Simulation summary

CaZn2N2 (space group P-3m1) | SCAN | atomic volume 12.2 Å3/atom
LiSn2As2 (space group R-3m) | MS2 | atomic volume 23.4 Å3/atom
B2 ErAu | r²SCAN0 | atomic volume 22.1 Å3/atom [observed: volume 22.08 Å³/atom (diffraction)]
Heusler Ru2MnGa | LDA | atomic volume 12.6 Å3/atom
rock-salt rubidium hydride | vdW-DF2 | atomic volume 27.5 Å3/atom [observed: volume 27.50 Å³/atom (diffraction)]
Heusler alloy Ru2TiGe | vdW-DF-cx | atomic volume 13.6 Å3/atom
Sr2SnSe5 (space group P21212) | r²SCAN+D4 | atomic volume 27.4 Å3/atom [observed: volume 26.77 Å³/atom (293 K, diffraction)]
Cs2HgSn3S8 (space group P212121) | BEEF-vdW | atomic volume 34.6 Å3/atom [observed: volume 30.25 Å³/atom (293 K, diffraction)]
Ca3Cr2Si3O12 (space group Ia-3d) | r²SCANh | atomic volume 10.7 Å3/atom [observed: volume 10.79 Å³/atom (diffraction)]
TaNi3 (space group P21/m) | r²SCAN+rVV10 | atomic volume 11.9 Å3/atom [observed: TaNi3 (Pmmn): volume 12.34 Å³/atom (diffraction)]
klockmannite cupric selenide | OFR2 | atomic volume 19.5 Å3/atom [observed: volume 19.31 Å³/atom (diffraction)]
Lu5In3 (space group P63/mcm) | r²SCAN+rVV10 | atomic volume 26.4 Å3/atom
ferroelectric sodium nitrite | r2SCAN | atomic volume 12.9 Å3/atom [observed: volume 13.83 Å³/atom (diffraction)]
chalcopyrite copper indium disulfide | optB88-vdW | atomic volume 21.8 Å3/atom [observed: volume 21.22 Å³/atom (diffraction)]
monoclinic Ga2S3 (space group Cc) | rVV10 | atomic volume 22.3 Å3/atom [observed: volume 21.34 Å³/atom (294 K, diffraction)]
defect chalcopyrite zinc gallium sulfide | HSE06+D3 | atomic volume 20.2 Å3/atom
NaCl-type caesium hydride | revPBE+D3 | atomic volume 32.9 Å3/atom [observed: volume 32.40 Å³/atom (diffraction)]
pyrite-type ruthenium diselenide | revPBE+D3 | atomic volume 17.2 Å3/atom [observed: volume 17.42 Å³/atom (diffraction)]
Ba4Cu3Ge20 (space group Pm-3n) | SCAN | atomic volume 22.3 Å3/atom [observed: volume 22.53 Å³/atom (diffraction)]
CdI2-type cobalt dibromide | r²SCAN+D3 (remark: D3 may have made this false) | atomic volume 24.4 Å3/atom
molybdenum oxide dichloride (MoOCl2) (space group C2/m) | HSEsol | atomic volume 20.2 Å3/atom
Ag7PbP3S12 (space group P21/c) | BLYP (remark: it relaxed far from the starting structure) | atomic volume 25.7 Å3/atom [observed: volume 21.37 Å³/atom (293 K, diffraction)]
Rb2Cu2TiS4 (space group P42/mcm) | revTPSS | atomic volume 22.8 Å3/atom [observed: volume 22.95 Å³/atom (153 K, diffraction)]
kesterite CZGeS (space group I-4) | HSE06 | atomic volume 18.9 Å3/atom